{"formula": "InGaSeTe", "sg": "Amm2", "xc": "PW91", "remark": "doubtful: it includes the strain energy of another functional's geometry", "formation energy [eV per atom]": -0.43}
{"formula": "C2 La6 Si1 Zn1", "sg": "P4/mmm", "xc": "SevenNet-l3i5 (machine-learned potential)", "formation energy [eV per atom]": -0.26}
{"formula": "RuPt2NiSi2", "sg": "R-3m", "xc": "DFT-LDA", "formation energy [eV per atom]": -0.09}
{"formula": "α-cristobalite SiO₂", "sg": "P4₁2₁2", "experiment": "formation enthalpy -908.3 kJ/mol (298 K)", "xc": "vdW-DF", "formation energy [eV per atom]": -2.70}